Computed values

formula	space group	method	mean atomic volume [Å3/atom]	measured
MgCrP2O7	#2	r2SCAN+U	12	-
Ca2ZnGa3Al4	P-4m2	DFT-r2SCAN	20	-
Ni3Al2	#194	DFT-r2SCAN	13	-
SrMgAg2Ga	#44	DFT-r2SCAN	23	-
CuC3N3H4Br	#2	r2SCAN+rVV10	12	volume 12.20 Å³/atom (203 K, diffraction)
CuNiF4	#7	r2SCAN+U	11	-
ZrMn2Ge2	#139	DFT-r2SCAN	16	-
Na2Ca3I8	C2/m	r2SCAN+rVV10	39	-
CsCr2ThO8	#2	r2SCAN+U	21	-
La6Co13Sn	#140	DFT-r2SCAN	19	-
Sc3Zr	P-6m2	DFT-r2SCAN	25	-
PdAsO4·H2O	#15	DFT-r2SCAN	11	-
La2Mo2Si2C	#12	DFT-r2SCAN	20	-
CeCoCl6	#2	r2SCAN+U+rVV10	26	-
Sn2MoF8	#2	r2SCAN+U+rVV10	15	-
RbKPuBr6	#163	r2SCAN+rVV10	40	-
La2Cu3AgGe4	#115	DFT-r2SCAN	19	-
Ca2RhAgC	#123	DFT-r2SCAN	20	-
La14YMg	Amm2	DFT-r2SCAN	36	-
PtCuAg	#107	DFT-r2SCAN	15	-
MnGaAm2O6	#14	r2SCAN+U	12	-
BaPr2PtO5	#127	DFT-r2SCAN	15	-
Au4In	P21/c	DFT-r2SCAN	20	-
Ca2YScTe4	P2/m	r2SCAN+rVV10	29	-